| Formula | Space group | System | experiment | Theory | Remark | Result |
|---|---|---|---|---|---|---|
| BN (boron nitride) | - | substitutional Sn on the B site in a sheet, under +1.6% of biaxial strain in its plane, 1 in 16 | - | DFT (PBEsol) | - | lattice constant a 2.544 Å; height between the outermost atoms 1.706 Å; mean distance from the doped site to its 3 nearest neighbours 2.010 Å; change in area per atom 0.000 % |
| ordered Mg0.5Zn0.5Se | No. 160 | (11-20) face, 8.3 Å film | - | DFT (PBE) | - | mean distance to the nearest neighbour 2.464 Å; distance between the film's outermost nuclei 6.748 Å; shortest distance between two atoms 2.405 Å |
| HfTiGeSi3 | C2 | (100) surface, 8.6 Å film | - | optB88-vdW | - | density of states within about 0.2 eV of the Fermi level 0.474 states/eV per atom |
| SiGe | Cm | As substituting for Ge (next to 3 Ge and 1 Si), under -1% of biaxial strain in the (10-10) plane ({211} on the underlying cubic axes), 8.33% As | - | DFT (PBEsol) | - | lattice constant a 6.852 Å; lattice constant b 3.892 Å; lattice constant c 9.521 Å; mean distance from the doped site to its 4 nearest neighbours 2.460 Å; change in volume per atom 0.425 % |
| CaFCl | No. 194 | (11-20) face, 5.9 Å film | - | r2SCAN+rVV10 | - | ionization energy 6.9 eV |
| CsSrCl3 (cesium strontium chloride) | No. 63 | - | - | PET-MAD-S 1.6 (machine-learned potential) | - | shear modulus (Hill average) 8.76 GPa; Young's modulus (Hill average) 22.78 GPa; Poisson's ratio (Hill average) 0.300; longitudinal speed of sound in a polycrystal 3.119 km/s; transverse speed of sound in a polycrystal 1.668 km/s; elastic Debye temperature 170.4 K |
| NiFe | - | (110) film, about 9 Å thick ({100} on the underlying cubic axes), with Ru for the outermost Fe | - | DFT (PBEsol) | - | work function 5.0 eV |
| BAs (boron monoarsenide) | No. 194 | 2D sheet, 1 layer | - | rev-vdW-DF2 | - | mean electron effective mass 0.16 m_e |
| Nb2Rh5Cu2Al5 | No. 99 | - | - | DFT (r2SCAN) | doubtful: the average over energy may be far from the value at the Fermi level itself, and can even change the other way | density of states within about 0.4 eV of the Fermi level 0.416 states/eV per atom |
| SnPb5O8 | No. 94 | - | - | DFT (r2SCAN) | - | bulk modulus 53 GPa |
| W2SnMoS8 | No. 25 | - | - | DFT (LDA) | - | density of states within about 0.4 eV of the Fermi level 0.220 states/eV per atom |
| ordered YbSe0.75S0.25 | No. 221 | - | - | DFT (r2SCAN) | - | shear modulus (Hill average) 46.07 GPa; Young's modulus (Hill average) 109.3 GPa; highest zone-centre vibration of the computed cell 205.6 cm⁻¹; energy of mixing from YbSe and YbS in the Fm-3m structure 15.54 meV/atom; Poisson's ratio (Hill average) 0.187; longitudinal speed of sound in a polycrystal 3.785 km/s |
| TiPt2S2Se4 | No. 156 | substitutional As on the Se site (site 4 of 4), 25% As | - | LDA (VWN) | - | density of states within about 0.4 eV of the Fermi level 0.442 states/eV per atom |
| alpha-elemental iron | - | (110) face, 5.9 Å film | Fe (δ, Im-3m): mean surface energy = 1.91 J/m² (at melting point, in argon, zero creep) | DFT (PBEsol) | - | surface energy 2.9 J/m2 |
| alpha-anhydrous cadmium sulfate | No. 31 | substitutional P on the O site (site 3 of 3), 1 in 16 | - | DFT (LDA) | - | net spin moment of the cell 1 μB; largest spin moment on one atom 0.897 μB |
| AgGaBr4 | No. 12 | - | - | DFT (LDA) | doubtful: it includes the strain energy of another functional's geometry | formation energy -0.8 eV/atom |
| Ni6SiSe2 | I4mm | - | - | DFT (PBEsol) | - | density of states within about 0.2 eV of the Fermi level 0.559 states/eV per atom |
| AuSn2 | I4/mmm | (001) surface, 6.5 Å film | - | DFT (LDA) | - | density of states within about 0.2 eV of the Fermi level 0.498 states/eV per atom |
| TaNb3N4 | Fmm2 | B substituting for N (next to 4 Nb and 2 Ta), 12.5% B | - | DFT (PBEsol) | - | lattice constant a 5.713 Å; lattice constant b 5.917 Å; lattice constant c 10.24 Å; mean distance from the doped site to its 6 nearest neighbours 2.234 Å; change in volume per atom 1.761 % |
| B19 MoIr | Pmma | (100) surface, 11.1 Å film | - | PET-OMat-S (machine-learned potential) | - | surface energy 2.3 J/m2 |
| cubic perovskite strontium titanium trioxide | - | substitutional Mg on the Sr site, 1 in 7 | - | AM05 | doubtful: it includes the strain energy of another functional's geometry | substitution energy 3.3 eV |
| Ti4CN | No. 65 | (100) face, 10.6 Å film | - | DFT (PBEsol) | doubtful: it includes the strain energy of another functional's geometry | surface energy 3.0 J/m2 |
| HfZrTiN3 | No. 156 | substitutional B on the N site (next to 3 Hf and 3 Zr), 1 in 12 | - | DFT (PBE) | - | lattice constant a 3.188 Å; lattice constant c 7.740 Å; mean distance from the doped site to its 6 nearest neighbours 2.291 Å; change in volume per atom 1.602 % |
| LaSO | No. 64 | substitutional N on the S site, 12.5% N | LaSO (Cmce): optical gap = 2.56 eV (the onset of absorption within the sulphur pairs, at an unstated temperature, by diffuse reflectance, on a powder) | DFT (PBEsol) | doubtful | calculated widest gap near the Fermi level 0.873 eV |
| BaFe2P2O8 | P-1 | (100) surface, 4.0 Å film | - | vdW-DF-C09 | - | electron affinity 4.1 eV |
| Sn2Pb3Si3 | No. 6 | - | - | hybrid DFT (HSE06) | - | calculated band gap 0.0 eV |
| CsRbSnI4Br2 | No. 119 | - | - | DFT (LDA) | - | volume 38 Å³/atom |
| SiC (carborundum) | No. 160 | (11-20) face, 4.6 Å film | SiC (phase not stated): mean surface energy = 2.8 J/m² (ceramic) | SevenNet-0+D3(BJ) (machine-learned potential) | - | surface energy 2.3 J/m2 |
| HfZrTi2O8 | No. 21 | - | - | DFT (LDA) | doubtful: it includes the strain energy of another functional's geometry | energy of mixing from ZrTiO4 and HfTiO4 in the I-4m2 structure 0.746 meV/atom |
| wurtzite aluminium antimonide | No. 186 | (11-20) face, 4.4 Å film | AlSb (F-43m): ionisation energy = 5.2 eV | LAK | - | ionization energy 5.5 eV |
| InCu3O2 | P2 | (100) surface, 13.7 Å film | - | DFT (PBEsol) | - | calculated band gap 0.0 eV |
| TiS2 (titanium disulphide) | No. 194 | 2D sheet, 1 layer | - | rVV10 | - | electron affinity 6.1 eV |